Computed values

r2SCAN predicts that cubic Y₄P₃Bi [Pm-3m] has a volume of 25.1 Å³/atom. LDA gives KGa6 [Pm-3m] a density of states within about 0.2 eV of the Fermi level of 0.389 states/eV per atom. HSE06 gives H4MnO2F2 [C2/m] (on the lattice of H4CuO2F2) a computed band gap of 4.52 eV. HSE12s predicts that monoclinic Mg₄CdSnS₆ [P2/m] has a volume of 19.1 Å³/atom. PBEsol predicts that rhombohedral Nb₂IrGa₃ [R-3m] has a volume of 15.2 Å³/atom. In the lab, unstrained NiTi (P-3) shows a volume of 13.66 Å³/atom (diffraction). r2SCAN predicts that trigonal NiTi [P-3] (-1% uniaxial strain parallel to [0001]) has a volume of 13.3 Å³/atom. B3LYP gives orthorhombic Ag₂SiO₃ (silver metasilicate) [P2₁2₁2₁] a computed smallest direct gap of 2.431 eV. PET-MAD-S 1.6 (machine-learned potential) gives Ga3Se2S [Immm] (remark: without LO-TO splitting) a highest zone-center phonon of 176 cm-1. PBEsol gives tetragonal Rb₂NiBr₅ [I4mm] a formation energy of -1.18 eV/atom. r2SCAN predicts that hexagonal Zr₆RuSi₂ [P-62m] (using the Zr₆RuGa₂ cell parameters) has a density of states within about 0.2 eV of the Fermi level of 0.958 states/eV per atom, a shear modulus (Hill average) of 55.94 GPa, a Young's modulus (Hill average) of 143.9 GPa, an elastic constant C11 of 180.5 GPa, an elastic constant C12 of 56.35 GPa and an elastic constant C13 of 94.37 GPa. PET-OMAD-S (machine-learned potential) predicts that BaRu2Ge2 [Fddd] has a volume of 21.0 Å³/atom. PBEsol+SOC gives trigonal LaNiO₆Cl [P312] (remark: not the ground state) a computed band gap of 0.90 eV. PBEsol gives trigonal CdZn₅SSe₅ [P3m1] (-1.6% uniaxial strain parallel to [11-20]) a hole mass (harmonic mean over directions) of 0.272 m_e, an energy relative to the unstrained cell of 1.440 meV/atom and a uniaxial stress, positive in tension of -1.174 GPa. HSE06 gives orthorhombic Ca₂Pd₂Zn [Immm] a computed band gap of 0.00 eV. r2SCAN predicts that tetragonal RhPdIn₂ [P4/mmm] (initialized in form 1 of P4/mmm) has a formation energy of -0.52 eV/atom. r2SCAN+rVV10 gives Nb2Co4Al3 [P-3m1] a volume of 13.3 Å³/atom. EV93 predicts that hexagonal Fe₆GaGe [P-6m2] has a density of states within about 0.2 eV of the Fermi level of 0.591 states/eV per atom, a spin polarisation near the Fermi level of -26.59 % and a largest spin moment on one atom of 2.344 μB. r2SCAN+rVV10 gives MgIrRuMnC [Pmmm] (remark: not the ground state) a formation energy of -0.14 eV/atom. r2SCAN-L gives rhombohedral VRe₃Te₈ [R-3m] a density of states within about 0.4 eV of the Fermi level of 0.772 states/eV per atom. GW (G₀W₀@PBE) predicts that tetragonal ordered Mg₀.₂Cd₀.₈Se [I-4] has a computed smallest direct gap of 1.894 eV. HSEsol predicts that antiperovskite Sc3InN [Pm-3m] (at 1.5 GPa) has a computed band gap of 0.00 eV. PET-OMAD-S+D3(BJ) (machine-learned potential) gives hexagonal ordered GaSe₀.₇₅S₀.₂₅ [P6₃mc] (at a pressure of 6 GPa) a volume of 20.0 Å³/atom. EAM (force field) predicts that FeCo3Ni3 [Cm] has a bulk modulus of 170 GPa. r2SCAN predicts that orthorhombic Mn₂Pd₅Si [Pbam] (remark: not the ground state) has a formation energy of -0.57 eV/atom. Measurements on NbAs2 (C2/m) find a band gap of 0 eV (a metal, no gap). HSE06 gives monoclinic NbAs₂ (niobium diarsenide) [C2/m] (initial space group C2/m) a computed band gap of 0.00 eV. WC predicts that CuPt2IrAl4 [Cmmm] has a computed band gap of 0.00 eV. PBEsol gives rhombohedral Sr₃BiO₆ [R-3] (under uniaxial strain of +1% in the [0001] direction, other dimensions fixed) (remark: doubtful: the average over energy may be far from the value at the Fermi level itself, and can even change the other way) a density of states within about 0.2 eV of the Fermi level of 1.122 states/eV per atom. PET-OMat-S (machine-learned potential) gives trigonal Ga₂Al₄As₃N₃ [P3m1] an elastic constant C44 of 10.37 GPa, a Poisson's ratio (Hill average) of 0.389, a Vickers hardness (empirical estimate) of 3.281 GPa, a longitudinal speed of sound in a polycrystal of 5.241 km/s, a transverse speed of sound in a polycrystal of 2.236 km/s and an elastic Debye temperature of 296.3 K. r2SCAN predicts that MgLaZn2In [C2] has a computed band gap of 0.00 eV. MVS predicts that cubic Fe₃NiN₄ [P-43m] has a density of states within about 0.2 eV of the Fermi level of 0.618 states/eV per atom. PBEsol gives monoclinic Ir₃Ni₃Cu [Cm] a density of states within about 0.2 eV of the Fermi level of 1.454 states/eV per atom. PET-OMat-S (machine-learned potential) predicts that Ca2Fe2Ga2C [C2/m] (remark: without LO-TO splitting) has a highest zone-center phonon of 788 cm-1.